Computed values

formula & space group & system & functional & calculated bandgap [eV] & measured \\
\hline
Ta$_2$MoIn & Fm$\bar{3}$m, cubic & - & LDA & 0.0 & - \\
hafnium(IV) sulfide & - & two-dimensional (2D) nanosheet, uniaxial strain of +1.5% in the sheet plane, transverse to the shortest primitive vector & HSE06 & 2.0 & - \\
GeSc$_2$Te$_4$ & - & two-dimensional (2D) nanosheet, in-plane ε$_{xx}$ = ε$_{yy}$ = -1.2% & LDA & 0.0 & - \\
ZrSiC$_2$ & R3m, rhombohedral & - & HSE06@PBE & 1.8 & - \\
CoZnSiO$_4$ & Imma, orthorhombic & biaxially strained by +2% in the (100) plane & LDA & 0.2 & - \\
LiInS2 & R3m & - & HSE06@PBE & 1.6 & LiInS2 (Pna21): band gap 3.57 eV (298 K) \\
Ga2TeSe & P-6m2 & - & PBE+D3(BJ) & 0.2 & GaTe0.5Se0.5 (alloy, monoclinic, C2/m): band gap 1.8 eV (nanostructure, photoluminescence) \\
CO2 & Ima2 & - & HSE06@PBE & 9.4 & - \\